| Formula | Symmetry | Case | Method | Remark | Result | experimental value |
|---|---|---|---|---|---|---|
| monoclinic Ge4Si2Ta3 | No. 5 | (001) surface plane, 13.4 Å film | GGA-PBEsol | - | near-Fermi-level density of states (DOS, window half-width ≈ 0.2 eV) 0.630 states/eV per atom | - |
| La4BiSb3 | Pm-3m | neutral La vacancy (next to 2 Bi and 4 Sb), 32-atom cell, from the pure elements | r²SCAN | - | formation energy E_f 5.85 eV | - |
| Mo | - | (110) surface plane, 11.0 Å film | optB88-vdW | - | near-Fermi-level density of states (DOS, window half-width ≈ 0.2 eV) 0.842 states/eV per atom | - |
| B2 AlCo | No. 221 | (110) surface plane, 6.0 Å film | GGA-PBEsol | - | mean NN distance 2.414 angstrom; extent of the slab's atomic coordinates along the surface normal 4.157 angstrom; minimum nearest-neighbour distance 2.380 angstrom | - |
| rhombohedral Al3As4B | No. 160 | (11-20) surface plane, 7.7 Å film | PET-OMAD-S (machine-learned potential) | - | γ_surf 0.63 J m-2 | - |
| HgZnSeTe | P3m1 | (11-20) surface, 8.6 Å film | SCAN | - | E_vac − E_VBM 5.64 eV | - |
| orthorhombic ordered CdS0.5Se0.5 | No. 31 | - | GGA-PBEsol | - | E_f -0.59 eV per atom | - |
| portlandite CaH2O2 | - | 2D sheet, 1 layer | PBE+D3(BJ) | - | directional harmonic mean hole mass ⟨1/mh*⟩⁻¹ 1.312 m0 | - |
| rhombohedral Au3K3Sb2 | No. 166 | sodium on the potassium site (14-fold site), 1 in 12 | HSE06@PBE | - | calculated largest spacing between adjacent energy levels near the Fermi level 1.317 eV; calculated E_gap (HOMO-LUMO) 1.317 eV | - |
| tetragonal C2NbSiTa2 | No. 107 | molybdenum on the niobium site, 1 in 5 | GGA-PBE | - | substitution energy E_sub 0.84 eV | - |
| monoclinic ordered Ga0.25Al0.75As0.5Sb0.25P0.25 | No. 6 | neutral interstitial arsenic, 32-atom cell | GGA-PBEsol | - | displacement d_max of the most displaced host atom 0.779 angstrom | - |
| rhombohedral Al2Li3 | No. 166 | cadmium on the aluminum site, under +1% of biaxial strain in the (0001) plane ({111} on the underlying cubic axes), 1 in 14 | GGA-PBEsol | - | substitution energy E_sub -0.18 eV | - |
| tetragonal FeNi6Pt | No. 123 | iridium on the platinum site, 1 in 4 | LDA | doubtful: it includes the strain energy of another functional's geometry | substitution energy E_sub 0.47 eV | - |
| tetragonal FeNiPt2 | No. 123 | manganese on the iron site, 12.5% Mn | GGA-PBE | - | near-Fermi-level density of states (DOS, window half-width ≈ 0.4 eV) 0.901 states/eV per atom; spin polarisation in the vicinity of the Fermi level -41.63 %; total spin magnetic moment of the cell 38.4 μ_B; maximum local spin moment 3.708 μ_B | - |
| cubic Br6Rb2Sn | - | - | GGA-PBE | - | calculated smallest valence-to-conduction band gap at the same k-point 1.321 eV | - |
| L12 FeNi3 | - | - | GGA-PBEsol | - | density ρ 9.086 g/cm³; mean NN distance 2.465 angstrom; unit-cell parameter a 3.487 angstrom; avg. distance from Ni to its 12 NNs 2.465 angstrom; avg. distance from Fe to its 12 NNs 2.465 angstrom | a = 3.545 Å (295 K) |